First-principles data

compound, space group, measured, theory, remark, result
orthorhombic LaAu, "Pnma, #62", -, RPBE, -, average volume per atom 28.8 Å³/atom
Rb2CuCl4, Cmce, -, r2SCANh, -, single-crystal elastic constant C33 29.7 GPa; single-crystal elastic constant C44 14.2 GPa; single-crystal elastic constant C66 5.4 GPa
Ba2GdNbO6, I4/m, -, revPBE, -, net magnetization 0.70 μB per atom
rhombohedral CdCl2, "R-3m, #166", -, vdW-DF-cx, without LO-TO splitting, highest Γ-point phonon frequency 222 cm^-1
hexagonal CrH, "P63/mmc, #194", a = 2.727 Å (hcp), r2SCAN+rVV10, -, a 2.799 Å; c 4.514 Å
MnP-type NiSi, "Pnma, #62", "formation enthalpy -20.5 kcal/mol, or -0.444 eV/atom (298 K)", DFT-PBEsol, -, enthalpy of formation -0.59 eV atom⁻¹
tetragonal Li2B4O7, "I41cd, #110", "C33 56.8 GPa (tetragonal (4mm), single crystal), C44 58.5 GPa (tetragonal (4mm), single crystal), C66 47.5 GPa (single crystal, 298 K)", revPBE, -, single-crystal elastic constant C33 40.7 GPa; single-crystal elastic constant C44 53.1 GPa; single-crystal elastic constant C66 53.0 GPa
hexagonal BaFe12O19, "P63/mmc, #194", volume 10.75 Å³/atom (diffraction), HSEsol, -, average volume per atom 10.6 Å³/atom